DFT results

crystal; symmetry; system; theory; remark; result; observed
tetragonal Ti2SrBaO6; No. 123; +1.2% biaxial strain in the (110) plane; DFT (PBEsol); -; strain perpendicular to the (110) plane -0.793 %; -
CsCl-type CoFe; -; -; r2SCAN meta-GGA; -; magnetization M 2.41 Bohr magnetons per atom; saturation moment per atom = 2.35 μB (CsCl type (B2), atomically ordered)
monoclinic Mo3W2Ta2; No. 12; -0.8% biaxial strain in the (001) plane; r2SCAN meta-GGA; -; computed energy gap 0.00 eV; -
Cd3MgS2Se2; P3m1; -; DFT (PBE); -; heat of formation -0.80 eV per atom; -
MgCdZn2O4; Imm2; -; PBE+D3; doubtful: the cells may differ in a second way, such as a distortion that only some of them made, so their differences needn't come from the stated change; atomic volume 10.9 Å^3/atom; -
orthorhombic NiPtCo; No. 44; -1% biaxial strain in the (001) plane; DFT (PBEsol); -; "N(E) within ~0.2 eV of E_F 0.987 states/eV per atom; Fermi-surface average of v_F 3.130 10⁵ m/s; near-E_F spin polarization -61.57 %; largest local spin magnetic moment μ_spin 1.852 μB"; -
wolframite-type WNiO4; -; -; DFT (PBE); -; electron effective mass 0.93 mₑ; -
tetragonal GaHgRe2; No. 123; -; PET-OMat-S (machine-learned potential); -; "elastic tensor component C44 51.19 GPa; Voigt-Reuss-Hill Poisson ratio ν_VRH 0.185; longitudinal sound speed in the polycrystalline material 2.321 km s⁻¹; transverse acoustic velocity v_T in polycrystalline form 1.442 km s⁻¹; θ_D from elastic constants 185.8 K"; -
CoZr3Ni2Si3; P3m1; -2% biaxial strain in the (0001) plane; DFT (PBE); -; "N(E) within ~0.2 eV of E_F 0.537 states/eV per atom; strain energy per atom 7.759 meV/atom; mean in-plane stress (negative in compression) -3.458 GPa"; -
cubic Ni3Sc4O6F6; No. 217; -; PBE+U; -; atomic volume 14.0 Å^3/atom; -
TaPtS2Se2; P-3m1; +1% biaxial strain in the (0001) plane, other dimensions held; PBE+D3(BJ); -; "mean nearest-neighbour (NN) spacing 2.500 angstrom; minimum first-shell coordination distance d_min of Pt 2.388 angstrom; largest Pt–ligand distance in the first coordination shell 2.388 angstrom"; -
monoclinic AlGaO3; No. 8; +1.6% uniaxial strain along [001]; HSEsol; -; computed energy gap 4.86 eV; AlGaO3 (alloy, R-3c): band gap = 6.45 eV (film, XPS energy-loss onset)
orthorhombic CoIr3; No. 65; +0.75% biaxial strain in the (001) plane; PW91; -; magnetization M 0.00 Bohr magnetons per atom; -
La2CoTiO6; Fm-3m; -; r2SCAN meta-GGA; doubtful: it includes the strain energy of another functional's geometry; heat of formation -3.06 eV per atom; -
orthorhombic Pd2Pt2Fe3Mn; No. 47; -; r2SCAN+rVV10; -; computed energy gap 0.00 eV; -
monoclinic W2CdMgO8; No. 3; -; PET-OMat-S (machine-learned potential); -; min. optical phonon freq. at Γ (imag. as negative) 93.18 1/cm; -
delafossite TaCuN2; -; +1.2% biaxial strain in the (0001) plane; DFT (PBEsol); -; atomic volume 12.5 Å^3/atom; unstrained TaCuN2 (R-3m): volume = 12.38 Å³/atom (293 K, diffraction)
monoclinic GaIn3P4; No. 8; -1% uniaxial strain along [001]; HSE06@PBE; -; computed lowest direct band-gap energy E_dir 1.324 eV; In0.75Ga0.25P (P63mc): band gap = 1.6 eV (nanostructure, 10 K, photoluminescence assigned to band-to-band emission)
cubic Co7Hf4Ge6; No. 229; -; MACE-MPA-0 (machine-learned potential); -; atomic volume 14.2 Å^3/atom; -
rhombohedral HgCdSSe; No. 160; -; Stillinger-Weber (force field); -; min. optical phonon freq. at Γ (imag. as negative) 67.85 1/cm; -
monoclinic Zn2Mg5O7; No. 12; +3% biaxial strain in the (100) plane, other dimensions held; DFT (PBE); -; "strain energy per atom 18.81 meV/atom; mean in-plane stress (negative in compression) 9.954 GPa"; -
ScBi2FeO6; R3; +2.4% biaxial strain in the (0001) plane, other dimensions held; PET-OMat-S (machine-learned potential); -; "strain energy per atom 13.49 meV/atom; mean in-plane stress (negative in compression) 6.147 GPa"; -
orthorhombic Ni2LaDyC4; No. 38; -; DFT (PBEsol); -; "unit-cell edge length a 7.491 angstrom; b 4.509 angstrom; c-axis lattice parameter 5.970 angstrom; ρ 7.688 g/cm3; mean nearest-neighbour (NN) spacing 1.837 angstrom; minimum first-shell coordination distance d_min of Ni 1.934 angstrom"; -
SnGeSe4; -; freestanding sheet; LDA (VWN); -; computed lowest direct band-gap energy E_dir 0.313 eV; -